First-principles data

Li2PbGeCl6 (R3) by vdW-DF3-opt2 => calculated band gap 3.53 eV
MoAs2 (Cmc21) by WC => calculated band gap 0.00 eV; vs lab value: MoAs2 (C2/m): band gap = 0 eV (a metal, no gap)
Zr₄Al(110) surface (I4/m), t_film = 19.8 Å by vdW-DF3-opt1 => density of states within about 0.2 eV of the Fermi level 1.387 states/eV per atom
BaIrSnGe (P4/nmm), (100) surface, 6.3 Å film by PBEsol => calculated band gap 0.00 eV
SnSb₄Te₇ (P3̄m1), germanium replacing antimony (site 1 of 2), site fraction 1/12 by r2SCAN+rVV10 => lattice constant a 4.286 Å, lattice constant c 24.14 Å, mean distance from the doped site to its 6 nearest neighbours 3.028 Å, change in volume per atom -1.636 %
BaSr₂CrF₈ (P1̄), neutral copper interstitial, 36-atom cell, μ_i = μ_i(pure element) by HSE06 => defect formation energy 3.26 eV
Ti₂Ag (I4/mmm), copper replacing titanium, site fraction 1/18 by PBEsol => substitution energy 0.62 eV
AgCuS (Pnma), (100) surface, 15.9 Å film by r2SCAN => electron affinity 2.95 eV
PtFeO2 (R-3m), (11-20) surface, 8.3 Å film by HSE06 => calculated band gap 0.00 eV
ordered In₀.₂₅Ga₀.₇₅N (P3m1) by r2SCAN => lattice constant a 3.267 Å, lattice constant c 21.44 Å
lanthanum vanadate (LaVO₄) (P2₁/c), sulfur replacing oxygen (site 2 of 4), site fraction 1/16 by DD-RSH-CAM => calculated widest gap near the Fermi level 5.395 eV, calculated gap between filled and empty levels 5.395 eV; vs lab value: undoped LaVO4 (monoclinic monazite, P21/c): band gap = 3.5 eV (powder)
LuScMn₂Ru₂Si₄ (C222) by optB88-vdW => density of states within about 0.4 eV of the Fermi level 0.532 states/eV per atom, spin polarisation near the Fermi level -10.52 %, largest spin moment on one atom 2.510 μB